DFT results

At the evGW0@r²SCAN level, wurtzite ZnSe in P63mc (-2.25% uniaxial strain along [1-100], other dimensions held) shows a computed band-gap energy of 2.76 eV. Measurements on unstrained ZnSe (wurtzite, P63mc) find a band gap of 2.8 eV (300 K, direct).
According to PBEsol, tetragonal Ti2RuNi2Si5 in P4/mmm has a computed band-gap energy of 0.00 eV.
At the PBE0@PBE level, monoclinic InGa2AlAs4 in Pm (+1.5% [100] uniaxial strain) shows a computed band-gap energy of 1.49 eV.
At the rSCAN level, rhombohedral SnGeSeTe in R3m shows a computed band-gap energy of 0.30 eV.
At the PBEsol level, CaZnBiSb in I4/mmm (on the lattice of SrZnBiSb) shows a computed band-gap energy of 0.00 eV.
According to LDA, tetragonal HfTiCo2Ge4 in P4mm has a computed band-gap energy of 0.00 eV.
At the CAM-B3LYP level, C20H13Br2P in P-1 shows a computed band-gap energy of 6.60 eV.
At the r²SCAN level, orthorhombic MnNiSn in Cmcm shows a computed band-gap energy of 0.00 eV.
According to HSE06, tetragonal TiNbN in P4/nmm (at the lattice parameters of ZrNbN) has a computed band-gap energy of 0.00 eV.
At the MS2 level, hexagonal NaGeP in P63mc shows a computed band-gap energy of 0.90 eV.
According to vdW-DF, SrVAsO6 in P312 has a computed band-gap energy of 1.69 eV.
At the DD-r²SCANH level, triclinic CsRbSb2O5 in P1 (at the lattice parameters of CsRbBi2O5) shows a computed band-gap energy of 5.49 eV.
According to HSE06, triclinic Co2NiIr2Al5 in P1 (ordered, space group Cm) has a computed band-gap energy of 0.00 eV.
At the TM level, monoclinic PtCo2Cu2Al5 in C2/m shows a computed band-gap energy of 0.00 eV.
According to MN12-SX, orthorhombic Al4ZrGeS10 in Amm2 (biaxially strained by +1% in the (100) plane) has a computed band-gap energy of 1.25 eV.
According to HSE06, Pt2SnGeSe2 in P21 has a computed band-gap energy of 0.64 eV.
At the PBEsol level, tetragonal Ca2SnS2Se2 in I4/mmm shows a computed band-gap energy of 0.00 eV.
According to r²SCAN+D3(BJ), LiYI4 in C2/m has a computed band-gap energy of 1.46 eV.
According to HSEsol, tetragonal SrCa2NP in P4/mmm has a computed band-gap energy of 1.12 eV.
According to r²SCAN, monoclinic WP2 in C2/m (under +3.38% shear between [010] and [100]) has a computed band-gap energy of 0.00 eV. Experimentally, unstrained WP2 (Cmc21) has a band gap of 0 eV (a metal, no gap).
According to r²SCAN, monoclinic RbLiCuAs in P21/m has a computed band-gap energy of 0.71 eV.
According to HSE06, Re2Co2Pd2GaAl in P-4m2 has a computed band-gap energy of 0.00 eV.
At the SCAN+rVV10 level, monoclinic Hf4TeSe3 in C2 (biaxially strained by +0.8% in the (010) plane) shows a computed band-gap energy of 0.00 eV.
At the SCAN+rVV10 level, tetragonal RbKH2I4 in I422 shows a computed band-gap energy of 4.21 eV.
At the GW (G0W0@r²SCAN) level, monoclinic Ba2PbO2S2 in P21/m (at the lattice parameters of Ba2GeO2S2) shows a computed band-gap energy of 2.16 eV.
According to HSE06, rock-salt VN in Fm-3m (pressurized to 16 GPa) has a computed band-gap energy of 0.00 eV. Experimentally, VN (NaCl type, Fm-3m) at ambient pressure has a band gap of 0 eV (a metal, no gap).
At the HSE06+D3 level, HI3 in P21/m (at 6 GPa) shows a computed band-gap energy of 0.79 eV.
According to HSE06, monoclinic Cd4Mg2SeTe5 in Cm (at the lattice parameters of Hg4Mg2SeTe5) has a computed band-gap energy of 1.89 eV.
At the HSE06 level, K2CaPbBr6 in Fm-3m shows a computed band-gap energy of 4.63 eV.
At the TM level, monoclinic RuAsTe in P21 shows a computed band-gap energy of 0.89 eV.
According to LDA, rhombohedral Ag2Cr3NbS8 in R-3m (120-degree spin ordering) has a computed band-gap energy of 0.00 eV.
At the HSE06 level, monoclinic Ag2ZnSiO4 in Pc (biaxially strained by +0.8% in the (001) plane) shows a computed band-gap energy of 2.25 eV.